- blue gold (In2Au), (111) face, 15.1 Å thick film: PBE+D3(BJ) N(E) within ~0.2 eV of E_F 0.406 states/eV per atom
- InGaAlP3 [Cm], (010) surface, 5.9 Å film: DFT-LDA (remark: doubtful: it includes the strain energy of another functional's geometry) γ_surf 0.99 J/m^2
- HfSiS [P4/nmm, No. 129], Pb_Hf, -1% (001) epitaxial strain, dopant fraction 1/8: PET-OMat-S (machine-learned potential) energy of substitution 5.06 eV
- calcium digermanide (CaGe2) [P-3m1, No. 164], (11-20) face, 6.1 Å thick film: GGA-PBE workfunction 3.95 eV
- zirconium diselenide (ZrSe2) [P-3m1, No. 164], Sb_Se, +0.75% (0001) epitaxial strain, dopant fraction 1/18: GGA-PBE (remark: doubtful: it includes the strain energy of another functional's geometry) energy of substitution 2.35 eV
- cuprous oxide (Cu2O) [Pn-3m, No. 224], (111) face, 4.9 Å thick film: PBEsol+U IP 5.56 eV [measured: ionisation energy 5.54 eV (cuprite, simple cubic, (111) face, 300 K, photoemission with 6 eV laser light)]
- Y5Gd [Pm, No. 6]: SevenNet-0 (machine-learned potential) volume 32.6 Å³ per atom
- Ni3Pt2Fe5 [P4/mmm, No. 123], Ru_Fe (next to 4 Fe and 8 Pt), 20% Ru substitution: GGA-PBEsol N(E) within ~0.4 eV of E_F 0.985 states/eV per atom, spin polarization near E_F -37.22 %, M_tot per cell 12.82 μ_B, highest spin magnetic moment among all atomic sites 2.706 μ_B